Computed values

## calcium orthostannate (Pbam), +3% equibiaxial strain in (001), other strain components zero
optB88-vdW results
computed direct band gap: 2.740 eV
experiment: unstrained Ca2SnO4 (Pbam): band gap = 5.05 eV

## TiV₂MoN₄ (P3m1)
DFT-PBEsol results
elastic stiffness constant C33: 819.2 GPa
elastic stiffness constant C44: 257.0 GPa
Poisson's ratio (Voigt–Reuss–Hill average): 0.221
polycrystalline longitudinal elastic wave velocity vl: 9.701 km/s
aggregate shear-wave velocity VS: 5.807 km/s
elastic Debye temperature θD: 919.2 K

## Cs2InSb (Amm2)
DFT-PBEsol results
elastic Debye temperature θD: 96.12 K

## AlN (F-43m), -1.5% uniaxial strain along [111]
GW (G₀W₀@HSE06) results
computed energy gap: 5.26 eV
experiment: unstrained AlN (zinc blende, F-43m): band gap = 5.34 eV (indirect)

## MnP-type palladium monosilicide, -2% equibiaxial strain in (001)
DFT (r2SCAN) results
average volume per atom: 14.5 Å3/atom
experiment: unstrained PdSi (Pnma): volume = 14.51 Å³/atom (diffraction)

## lithium aluminum disulfide (P3̄m1)
DFT-PBEsol results
lowest Γ-point phonon frequency excluding acoustic modes (imaginary reported as negative): 194.2 cm⁻¹
ε∞ (isotropic average): 6.006
long-wavelength refractive index n∞ averaged over polarisation directions: 2.451
linear birefringence (e-ray index minus o-ray index): -0.168

## two-layer pseudowollastonite (calcium metasilicate)
GW (G₀W₀@r2SCAN) results
computed energy gap: 7.43 eV

## barium peroxide (Cmcm)
hybrid DFT (HSE06) results
computed direct band gap: 4.484 eV

## ilmenite-type sodium manganese trichloride, -3% equibiaxial strain in (112̄0)
DFT (r2SCAN) results
computed energy gap: 3.37 eV

## MgCuZn2O4 (Pmm2)
HSE06+BSE results
ground-state direct-exciton binding energy: 2.308 eV
energy of the lowest optically active exciton: 2.339 eV

## LaHf₂Ni (P4/mmm)
BEEF-vdW results
average volume per atom: 21.8 Å3/atom

## Ba4OSe3 (R-3m)
DFT-PBEsol results
elastic Debye temperature θD: 184.4 K

## NaKAuAs (Ama2)
DFT (r2SCAN) results
computed energy gap: 1.08 eV

## ScAlTa2O8 (Cmmm)
MS1 results
formation energy from the elements: -3.11 eV/atom

## MoVSe4 (P-6m2)
rVV10 results
average volume per atom: 21.2 Å3/atom

## AlPt2Si2 (C2/m)
DFT (r2SCAN) results
formation energy from the elements: -0.56 eV/atom

## LiAlTe2 (P-3m1)
DFT (r2SCAN) results
mass per unit volume: 4.948 g cm⁻³
mean nearest-neighbour distance: 2.855 Å
a: 4.042 Å
c-axis length: 6.860 Å
mean distance d_avg of the 6 nearest atoms from the Te site: 2.898 Å

## PdCu₂ (C2/m), ε_[100] = -1.2%, uniaxial
r2SCAN+D3(BJ)-ATM results
N(E) within ~0.2 eV of EF: 0.297 states/eV per atom
total energy per atom referenced to zero strain: 0.385 meV per atom
axial stress under uniaxial loading (tensile positive): -0.940 GPa

## Mo₂P₃ (P6̄m2), +2.25% equibiaxial strain in (0001)
DFT-PBEsol results
remark: without LO-TO splitting
top zone-centre optical mode: 559 cm⁻¹

## SnGeSeTe (R3m)
DFT-PBEsol results
remark: without LO-TO splitting
top zone-centre optical mode: 165 cm⁻¹

## Na₄SSe (P4/mmm)
PET-MAD-S 1.6 (machine-learned potential) results
formation energy from the elements: -1.28 eV/atom

## TaTi₃CN (Cm)
r2SCAN+SOC results
remark: doubtful: it includes the strain energy of another functional's geometry
formation energy from the elements: -1.02 eV/atom

## NbRu2 (Immm)
AM05 results
N(E) within ~0.2 eV of EF: 1.319 states/eV per atom
⟨vF⟩: 3.515 10⁵ m/s

## InAlPBi (P222₁), lattice parameters set to InAlPSb values
DFT (LDA) results
computed energy gap: 0.00 eV